Simulation summary

Q: What does PBE give for CdZnS2 (R3m)?
A: The volume is 22.9 Å³/atom.

Task: estimate the r2SCAN+SOC result for HfNbW4Zr2Si8 (Pm) (remark: doubtful: it includes the strain energy of another functional's geometry).
Answer: formation energy -0.34 eV/atom

Task: estimate the PET-OMat-S (machine-learned potential) result for CrSe2Ti (P-3m1).
Answer: formation energy -0.68 eV/atom

Q: What does MACE-MPA-0 (machine-learned potential) give for the B31 nickel monosilicide (100) surface (7.6 Å film)?
A: The surface energy is 2.03 J/m2.

Q: What does PBEsol give for the PdSn4 (110) surface (Ccce) (11.2 Å film)?
A: The work function is 4.15 eV.

Q: What does PBE give for a free-standing 2D crystal of MoS3SeW (Cm) (2 layers) (remark: doubtful)?
A: The ionization potential is 5.66 eV.

Q: What does r2SCAN give for CoFe3InIr3 (Pmmm)?
A: The magnetic moment is 1.72 μB/atom.

Q: What does MACE-MPA-0 (machine-learned potential) give for the LiN3Si2 (110) surface (Cmc2_1) (13.8 Å film)?
A: The surface energy is 1.78 J/m2.

Task: estimate the PBE result for the (110) surface of PtPdSi (F-43m) (8.1 Å film).
Answer: work function 4.98 eV

Task: estimate the TPSS result for the Al3AsP2 (010) surface (Imm2) (11.7 Å film) (remark: doubtful: it includes the strain energy of another functional's geometry).
Answer: surface energy 0.92 J/m2

Task: estimate the PBE result for Ti3Ge2Si4 (C222).
Answer: calculated band gap 0.00 eV

Q: What does PBE give for PtAu (P-6m2) (remark: doubtful: it includes the strain energy of another functional's geometry)?
A: The formation energy is 0.07 eV/atom.

Q: What does PBE+D3(BJ) give for α-cesium chloride (Pm-3m)?
A: The shear modulus (Hill average) is 9.58 GPa, the Young's modulus (Hill average) is 24.10 GPa, the elastic constant C11 is 34.98 GPa, the elastic constant C12 is 7.42 GPa, the elastic constant C44 is 7.48 GPa and the Poisson's ratio (Hill average) is 0.258.
When it is measured, the shear modulus is 10 GPa (cubic, polycrystal, 293 K), the Young's modulus is 25 GPa (cubic, 293 K, polycrystal average from single-crystal data), the C11 is 36.83 GPa (CsCl type, single crystal, 286 K, adiabatic), the C12 is 9.2 GPa (cesium chloride), the C44 is 8.04 GPa (CsCl type, single crystal, 298 K, adiabatic) and the Poisson's ratio is 0.27 (cubic, 293 K, polycrystal average from single-crystal data).

Q: What does MACE-MPA-0+D3(BJ) (machine-learned potential) give for Se3TeW2 (C2/m)?
A: The bulk modulus is 64 GPa.

Task: estimate the PBEsol result for the B2CoNi3 (110) surface (Fmm2) (5.4 Å film).
Answer: density of states within about 0.2 eV of the Fermi level 0.919 states/eV per atom, spin polarisation near the Fermi level -22.03 % and largest spin moment on one atom 0.776 μB

Task: estimate the r2SCAN result for a neutral Cu-on-Lu antisite in LuCu5 (F-43m) (24-atom cell, Lu-rich).
Answer: formation energy 2.64 eV

Task: estimate the PBE+D3(BJ) result for a free-standing 2D crystal of GaInSeTe (R3m) (3 layers) (remark: doubtful).
Answer: electron affinity 4.60 eV

Q: What does PBE+D3(BJ) give for 1T-PtSSe?
A: The formation energy is -0.42 eV/atom.

Task: estimate the r2SCAN result for a neutral vacancy on the germanium sublattice in GeO4Ti (I4_1/a) (24-atom cell, from the pure elements) (remark: doubtful: it includes the strain energy of another functional's geometry).
Answer: formation energy 10.69 eV

Q: What does r2SCAN+D3(BJ) give for a bismuth-on-tin substitution in C9Ge5SiSn3 (P31m) (1 in 6) (remark: doubtful: the moment doesn't fit the electron count, so bands are partly filled on this k-mesh)?
A: The net spin moment of the cell is 0.840 μB and the largest spin moment on one atom is 0.143 μB.

Task: estimate the MS2 result for a chlorine-on-oxygen substitution (site 4 of 4) in disodium phosphate (P2_1) (1 in 16).
Answer: net spin moment of the cell 1 μB and largest spin moment on one atom 0.262 μB

Task: estimate the PBEsol result for the (110) surface of MnCoPdNi (Pmm2) (8.5 Å film).
Answer: work function 4.85 eV

Task: estimate the HSE06 result for Cs2Pb2Cl3Br3 (Pmmm).
Answer: calculated band gap 2.20 eV
When CsPbBr1.5Cl1.5 (alloy, Pnma) is measured, the band gap is 2.72 eV.

Task: estimate the SevenNet-l3i5 (machine-learned potential) result for Ge2N4Sn (P2_1/m).
Answer: volume 14.2 Å³/atom

Task: estimate the optB88-vdW result for the BaO2Sr (110) surface (P4/mmm) (13.6 Å film).
Answer: calculated band gap 1.92 eV

Q: What does PBE give for the α-dicobalt silicide (010) surface (3.7 Å film)?
A: The surface energy is 2.12 J/m2.

Task: estimate the PBE+SOC result for BaCl4F4Sr3 (I4mm) (remark: doubtful: it includes the strain energy of another functional's geometry).
Answer: formation energy -3.58 eV/atom

Q: What does PBEsol give for the Mg4Se3Te (010) surface (Cm) (4.3 Å film)?
A: The ionization potential is 6.30 eV.

Task: estimate the PBE result for Se4SnTa (P-3m1).
Answer: density of states within about 0.4 eV of the Fermi level 0.313 states/eV per atom

Q: What does PW91 give for the cubic mercuric telluride (110) surface (F-43m) (4.6 Å film)?
A: The ionization potential is 4.96 eV.
In the lab, HgTe (F-43m) shows an ionisation energy of 5.5 eV (photoelectric threshold).

Task: estimate the LDA result for CoCuFe2 (Pmmm).
Answer: lattice constant a 2.441 Å, lattice constant b 3.526 Å, lattice constant c 4.867 Å, density 9.281 g/cm³, mean distance to the nearest neighbour 2.392 Å and shortest distance between two atoms 2.350 Å

Task: estimate the vdW-DF-C09 result for the NNaSn (11-20) surface (P6_3mc) (8.3 Å film).
Answer: electron affinity 2.58 eV